Calculated properties

| crystal | space group | system | experiment | theory | remark | result |
|---|---|---|---|---|---|---|
| FeGeOS | P212121 | - | - | LDA | - | DOS near E_F (about ±0.4 eV) 0.551 states/eV per atom; electron spin polarization in an energy window around E_F -20.66 %; maximum atom-resolved spin moment 1.154 Bohr magnetons |
| NbLa3O7 | #62 | Eu(La) defect (6-fold site), 1/12 substitution | undoped NbLa3O7 (phase not stated): band gap = 3.9 eV (powder) | HSE06 | doubtful | computed widest band gap in the vicinity of the Fermi level 3.333 eV |
| WRuGe2 | Fm-3m | (110) surface, 6.5 Å film | - | PET-MAD-S 1.6 (machine-learned potential) | - | surface formation energy 1.31 J/m² |
| (11-20)-oriented Ga5Ba surface | #191 | slab thickness = 9.1 Å | - | rev-vdW-DF2 | doubtful | DOS near E_F (about ±0.2 eV) 0.489 states/eV per atom |
| (0 1 0)-oriented TiMn2Se4 surface | #8 | slab thickness = 8.7 Å | - | r2SCAN+rVV10 | doubtful: it includes the strain energy of another functional's geometry | surface formation energy 0.62 J/m² |
| V2WFe | Fm-3m | (110) surface, 4.2 Å film | - | HSE06 | - | computed bandgap energy 0.00 eV |
| Sr4SbTe2Cl | I4/mmm | - | - | mBEEF | doubtful | electron band mass 0.40 m₀ |
| TlCs2Sb | #44 | As(Sb) defect, 1/9 substitution | - | r2SCAN+rVV10+SOC | doubtful: it includes the strain energy of another functional's geometry | substitution energy E_sub 0.14 eV |
| Na2LiRhH6 | Fm-3m | - | - | r2SCAN | - | electron band mass 0.67 m₀ |
| (11-20)-oriented BiSn2Zn surface | #160 | slab thickness = 6.5 Å | - | TASK | doubtful | DOS near E_F (about ±0.2 eV) 0.278 states/eV per atom |
| SnSi11 | #6 | B(Si) defect (site 6 of 11), 1/22 substitution | - | r2SCAN | - | computed electronic gap between occupied and empty levels 0.000 eV; computed widest band gap in the vicinity of the Fermi level 0.202 eV |
| BiIrSb | #2 | - | - | PBEsol | - | computed electronic gap between occupied and empty levels 0.000 eV |
| Fe3MnSi4 | #146 | Cr(Fe) defect, 1/12 substitution | - | PBEsol | - | DOS near E_F (about ±0.4 eV) 0.846 states/eV per atom; electron spin polarization in an energy window around E_F -4.14 %; total magnetic moment per cell 4.013 Bohr magnetons; maximum atom-resolved spin moment 1.012 Bohr magnetons |
| V9S8 | #1 | neutral Vac(V) defect (site 5 of 9), V-rich case, periodic cell with 34 atoms | - | PET-OMat-S (machine-learned potential) | - | formation energy E_f 1.52 eV |
| Al3Ga2N5 | #44 | Sn(Al) defect (site 2 of 2), 1/15 substitution | Al3Ga2N5 (alloy, P63mc): band gap = 5.0 eV (film, 10 K, band-edge photoluminescence peak) | r2SCAN+rVV10 | - | computed widest band gap in the vicinity of the Fermi level 3.127 eV; computed electronic gap between occupied and empty levels 0.000 eV |
| PdPt5V4 | #123 | - | - | r2SCAN | - | DOS near E_F (about ±0.4 eV) 0.746 states/eV per atom |